SrBr₂F₈ (space group I-4) was studied in hybrid DFT (HSE06), where its theoretical band-gap energy equals 5.14 eV.
Sr2CuSbO6 (space group I4/m) was studied in r²SCAN+U, where its magnetic moment per atom equals 0.00 μB/atom.
Ti2MoC3 (space group Pnma) was studied in PBEsol+DMFT at 600 K with a fixed double counting, paramagnetic, where its paramagnetic DMFT band gap equals 0.0 eV, its DMFT mass enhancement 1/Z equals 1.09, its linear specific-heat coefficient γ (DMFT, per f.u.) equals 4.5 mJ/(mol K²), its largest single-axis instantaneous local moment from dynamical mean-field theory equals 1.72 μB and its largest long-time local moment (z component, paramagnetic DMFT) equals 0.06 μB.
Li₂CoTa₃S₇ (space group Pm) was studied in r²SCAN+rVV10, where its theoretical band-gap energy equals 0.00 eV.
SrIr2O5 (space group P-1) was studied in DFT (r2SCAN), where its magnetic moment per atom equals 0.00 μB/atom.
Within r²SCAN+U, AgFe₂CrOF₈ (space group Pnma) is found to have a magnetic moment per atom of 0.00 μB/atom.
a La₂Mn₃Ni₄Ga₃(10-10) slab (space group P6/mmm) was studied in DFT (r2SCAN), where its E_surf equals 1.26 J/m2.
Cr₃Rh₅ (space group Amm2) was studied in DFT (r2SCAN), where its density equals 10.28 g/cc, its energy relative to competing phases equals 0 meV/atom, its cohesive energy equals 4.86 eV per atom and its DOS at the Fermi level equals 0.80 per eV per atom.
delafossite LaCuO2 (space group R-3m) was studied in r²SCAN+U+rVV10, where its atomic volume equals 18.0 Å3/atom. As measured, it has a volume of 18.10 Å³/atom (diffraction).
FeV(BO3)2 (space group R32) was studied in r²SCAN+U, where its ΔHf equals -2.42 eV per atom.
Within r²SCAN+DMFT at 600 K with a fixed double counting, paramagnetic, Ba2FeCoZn2As4 (space group P-4m2) (double counting: fixed, bands: r2scan, kelvin: 600) is found to have a paramagnetic DMFT band gap of 0.0 eV, a largest long-time local moment (z component, paramagnetic DMFT) of 0.93 μB and a largest single-axis instantaneous local moment from dynamical mean-field theory of 2.11 μB.
Within DFT (r2SCAN), TiBe3O (space group P3) is found to have an atomic volume of 9.5 Å3/atom.
ZrSe4 (space group C2/c) was studied in r²SCAN+rVV10, where its atomic volume equals 27.1 Å3/atom.
a Ba₂Ni₁₇(10-11) slab (space group R-3m) was studied in DFT (r2SCAN), where its E_surf equals 1.19 J/m2.
Hg₂OS (space group P1) was studied in r²SCAN+rVV10, where its ΔHf equals -0.52 eV per atom.
Within r²SCAN+U, CuVF₃ (space group F-43m) is found to have an atomic volume of 14.2 Å3/atom.
Within r²SCAN+U, BaLaMn₂O₅ (space group P4/nmm) is found to have a largest site-resolved magnetic moment of 3.85 μB, a magnetization of 0.00 T, a magnitude of the spin polarization at the Fermi level of 0.00 % and an E(lowest non-FM order) − E(FM) of -78 meV per magnetic atom.
Ti₂NbAl₂ (space group C2/m) was studied in DFT (r2SCAN), where its density equals 4.89 g/cc, its energy relative to competing phases equals 29 meV/atom, its cohesive energy equals 4.97 eV per atom and its DOS at the Fermi level equals 0.47 per eV per atom.
Sr2TiSiO6 (space group P21/c) was studied in r²SCAN+rVV10, where its atomic volume equals 13.3 Å3/atom.
K₄Na₂Hg₃PbSn₂ (space group Cmcm) was studied in r²SCAN+rVV10, where its magnetic moment per atom equals 0.00 μB/atom.
Within hybrid DFT (HSE06), BaCu₃NbO₅ (space group P-1) is found to have a magnetic moment per atom of 0.00 μB/atom.
Within DFT (r2SCAN), FeCo2Rh3 (space group Cmmm) is found to have a ΔHf of -0.08 eV per atom.
MnCoGa6 (space group Cmmm) (double counting: fixed, kelvin: 600) was studied in PBEsol+DMFT at 600 K with a fixed double counting, where its spectral weight on magnetic ions normalised to the total at the poorer edge of the DMFT energy gap, assigned 0 if there is no gap or a broad band sets it equals 0.00 %.
Within DFT (r2SCAN), BaLaV4As4 (space group P4/mmm) is found to have a theoretical band-gap energy of 0.00 eV.